ErCoSi2 (Cmcm) by the Hubbard-I limit (on PBEsol, with multiplets scaled to measurement) → f ion's valence in the Hubbard-I limit 3, energy to bring an electron from the filled bands into the f shell, in the Hubbard-I limit 3.1 eV
tetragonal Li2CaTeI2 (I4/mmm) by HSE06 → calculated least direct gap 3.17 eV
cubic Cu4TiTe4 (P-43m) by r2SCAN → formation energy -0.34 eV per atom
trigonal Ti7C (P3m1) by r2SCAN → calculated band gap 0.00 eV
trigonal LiPd2H (P-3m1), wavelength: 633, thickness: 10 by r²SCAN, from the optical spectrum → plasma energy of the free electrons 6.22 eV
tetragonal BaPb2S3 (I4/mmm) by r²SCAN+rVV10 → density 6.31 g/cm³, cohesive energy 4.19 eV/atom
ZnIn2Se4 (I-4) by optB86b-vdW → density 5.35 g/cm³, energy above competing phases -24 meV/atom [experimental value: density = 5.44 g/cm³ (defect chalcopyrite)]
orthorhombic Ba2ZnAs2 (Ibam) by r²SCAN+rVV10 (remark: without LO-TO splitting) → highest zone-center phonon frequency 197 cm⁻¹
A15 Ta3Sn by isotropic Eliashberg theory in r²SCAN → superconducting temperature by isotropic Eliashberg theory 20.0 K [experimental value: superconducting temperature = 8.35 K (high order)]
IrI3 (C2/m) by r²SCAN+rVV10 → static dielectric constant 7.3
orthorhombic Cs2HfO3 (Cmcm) by r²SCAN+rVV10 → formation energy -2.65 eV per atom
orthorhombic NaSnCl3 (sodium tin trichloride) (Pna21) by r2SCAN → electronic permittivity 3.63